infinite-layer CaCoO$_{2}$ [P4/mmm], +1% uniaxial strain along [100] | PBEsol | density of states N(E) averaged over approximately E$_{F}$ ± 0.2 eV: 0.734 states/eV per atom | mean magnitude of the group velocity on the Fermi surface: 2.839 10⁵ m/s | spin polarization around the Fermi energy: -75.08 % | highest spin moment of any atom: 1.775 Bohr magnetons | E$_{strained}$ − E$_{unstrained}$: 0.735 meV per atom | σ (uniaxial, tension positive): 2.057 GPa
Al$_{2}$Ge$_{4}$O$_{11}$ [P-1], +0.5% uniaxial strain along [010] | LDA | calculated direct gap E$_{g}$,dir: 2.197 eV
Fe3GaC [Pm-3m], no spin | LDA (remark: doubtful: it includes the strain energy of another functional's geometry) | total energy with respect to the ferromagnetically initialised solution: -11.33 meV per Fe atom
Ta$_{2}$O$_{5}$ [Pmmn], -1.5% uniaxial strain along [010] | PBE | largest O–ligand distance in the first coordination shell: 2.190 Å | mean transverse normal strain: 0.519 %
Ti$_{5}$B$_{2}$Si [I4/mcm] | r²SCAN | density of states N(E) averaged over approximately E$_{F}$ ± 0.4 eV: 1.199 states/eV per atom
Sr$_{3}$Nb$_{2}$S$_{7}$ [C2/m], at 1 GPa | PBEsol | a-axis lattice constant: 6.713 Å | lattice constant b: 6.710 Å | cell length c: 12.54 Å | density ρ: 4.108 g/cm3 | nearest-neighbor distance averaged over all atoms: 2.550 Å | shortest S–X distance (X in the first shell): 2.372 Å
Zn2SSe [P63mc] | r²SCAN (remark: doubtful: it includes the strain energy of another functional's geometry) | E$_{form}$: -0.91 eV atom⁻¹
NiPd [P4/mmm], P4/mmm order with 22% unlike pairs | MEAM (force field) | mean atomic volume: 12.9 Å3/atom
ScBiSe$_{2}$Te [R3m] | SCAN | calculated band gap: 0.23 eV
LaNbO$_{4}$ [P-4m2], at 4 GPa | PBEsol | mean atomic volume: 12.0 Å3/atom [experiment: LaNbO4 (C2/c) at ambient pressure: volume = 13.85 Å³/atom (diffraction)]
O3-type NaVS$_{2}$ | PBE (remark: not the ground state) | density of states N(E) averaged over approximately E$_{F}$ ± 0.2 eV: 1.037 states/eV per atom | mean magnitude of the group velocity on the Fermi surface: 0.811 10⁵ m/s | spin polarization around the Fermi energy: 99.88 % | highest spin moment of any atom: 1.783 Bohr magnetons
HfZrTiO$_{6}$ [P3m1] | PBEsol | calculated direct gap E$_{g}$,dir: 2.023 eV
C [Fd-3m], -1.5% uniaxial strain along [110] | r2SCAN+D3(BJ) (remark: without LO-TO splitting) | highest optical phonon frequency at Γ: 1370 cm^-1 [experiment: unstrained C (diamond, Fd-3m): highest zone-centre phonon = 1332 cm⁻¹ (single crystal, Raman)]
B1 NbC, at 4.5 GPa | BLYP | calculated band gap: 0.00 eV [experiment: NbC (Fm-3m) at ambient pressure: band gap = 0 eV (a metal, no gap)]
Ga2Al2SbAs3 [P-4m2] | PBEsol | mean atomic volume: 24.3 Å3/atom
ScCuOTe [Pmm2] | r²SCAN | mean atomic volume: 18.4 Å3/atom